DFT results

Compound & Symmetry & System & observed & Method & Remark & Result \\
\hline
CaAuBi & P63mc & +3% biaxial strain in the (0001) plane & - & MS-PBEl & - & reflectance at 589 nm 53.20 %; refractive index at a wavelength of 589 nm 4.554; k at 589 nm 2.842; refractive index at a wavelength of 193 nm 1.006; k at 193 nm 2.003 \\
AlN & F-43m & - & AlN (F-43m): smallest direct gap 5.93 eV (film, spectroscopic ellipsometry) & DD-RSH-CAM & - & calculated direct gap Eg,dir 6.305 eV \\
CaCo3CuB & P6/mmm & +1.5% biaxial strain in the (0001) plane, other dimensions held & - & DFT (PBEsol) & - & mean nearest-neighbor separation 2.239 Å; smallest first-neighbour distance of calcium 2.883 Å; maximum distance from Ca to its first-shell neighbors 3.401 Å \\
BeMnSe2 & I-42d & - & - & DFT-LDA & doubtful & reciprocal of the direction-averaged inverse hole effective mass 1.336 m₀ \\
MnPt4Co5 & P4/m & - & - & WC & - & calculated bandgap energy 0.00 eV \\
tetragonal scheelite BiVO4 & - & - & BiVO4 (Pbcn): volume 13.44 Å³/atom (diffraction) & r2SCAN meta-GGA & - & cell volume per atom 12.7 Å³/atom \\
BaCu3O4 & Cmmm & - & - & AM05 & - & DOS near EF (about ±0.2 eV) 0.373 states/eV per atom; maximum local spin moment 0.000 μB \\
Hf2Ti2Mn3Ir & Pmmm & +0.8% biaxial strain in the (100) plane & - & r2SCAN meta-GGA & doubtful & calculated bandgap energy 0.00 eV \\